PET-OMAD-S (machine-learned potential) predicts that β-BiPd has a volume of 20.9 Å³/atom. In the lab, it shows a volume of 20.90 Å³/atom (diffraction).

r2SCAN meta-GGA gives WTiSi4 [Cmme] an energy of formation of -0.34 eV/atom.

DFT (PBEsol) predicts that ZnMn2S4 [Fd-3m] has an energy of formation of -0.67 eV/atom.

DFT (PBEsol) gives wurtzite AlSb [P6_3mc] (under biaxial strain of +0.8% in the (0001) plane) a volume of 29.7 Å³/atom. Measurements on unstrained AlSb (F-43m) find a volume of 28.86 Å³/atom (diffraction).